GdScO2 [R-3m, #166], external pressure of 12 GPa; HISS; net magnetization: 1.75 μB per atom
CuZnGe [F-43m, #216]; PBEsol; DOS within ~0.2 eV of E_F: 0.304 states/eV per atom; avg. Fermi velocity v_F: 10.96 10⁵ m/s; shear modulus (VRH average): 30.04 GPa; Hill-averaged Young's modulus: 81.86 GPa; elastic constant C11: 124.7 GPa; elastic constant C12: 86.36 GPa
BaSiSe3 [C2/m, #12]; LDA; volume per atom: 26.7 Å³/atom
LaGaSe2 [P21]; B1WC; calculated smallest direct gap: 1.440 eV
chalcopyrite BeGeN2; HSE06+BSE; real part of the complex refractive index at 589 nm with excitonic effects: 2.292
W3VCN [Imm2, #44], (010)-plane biaxial strain: +3%, cell clamped out of plane; r2SCAN-L; DOS within ~0.2 eV of E_F: 0.436 states/eV per atom
kagome FeGe, -3% (10-10) biaxial strain; r2SCAN; net magnetization: 1.04 μB per atom [experiment: FeGe (P213): net moment = 0.5 μB/atom (on a bulk sample)]
Pb4Sn2SeSTe4 [Cm, #8]; r2SCAN (remark: doubtful: the cells may differ in a second way, such as a distortion that only some of them made, so their differences needn't come from the stated change); Γ-point frequency of the computational cell's topmost phonon branch: 191.3 1/cm; ΔE_mix vs. P3m1 Pb2SnSeTe2 and P3m1 Pb2SnSTe2: -1.199 meV atom⁻¹
Ga3Al3B2Sb8 [R3m, #160]; PBEsol; elastic constant C44: 29.53 GPa; Poisson's ratio (Voigt–Reuss–Hill average): 0.265; H_V (empirical estimate): 4.973 GPa; isotropic aggregate V_P: 4.484 km s⁻¹; shear sound speed (polycrystalline): 2.534 km s⁻¹; θ_D from the mean sound velocity: 283.2 K
ScBr2I [Cmcm, #63]; HSE06; calculated smallest direct gap: 2.499 eV
BeCdSi2P4 [I-4, #82]; PET-MAD-S 1.6 (machine-learned potential) (remark: without LO-TO splitting); maximum zone-center phonon frequency (no LO-TO splitting): 527 1/cm
Pt5ZnAl2 [Cmmm, #65]; HISS; calculated band gap: 0.00 eV
HfSn4S6Se4 [P3m1], +0.75% biaxial strain in the (0001) plane; r2SCAN+D3(BJ); ΔE vs. the undeformed cell: 1.291 meV atom⁻¹; average of the two in-plane principal stresses (tension taken as positive): 1.123 GPa
ordered Sr0.5Ca0.5 [R-3m, #166]; MACE-MPA-0 (machine-learned potential); volume per atom: 48.3 Å³/atom
Rh2Sn3Pb [Fmm2, #42]; r2SCAN-L; DOS within ~0.2 eV of E_F: 0.440 states/eV per atom
PtZn2 [I4/mmm, #139], using the PtAu2 cell parameters; HSE06 (remark: doubtful); avg. Fermi velocity v_F: 9.757 10⁵ m/s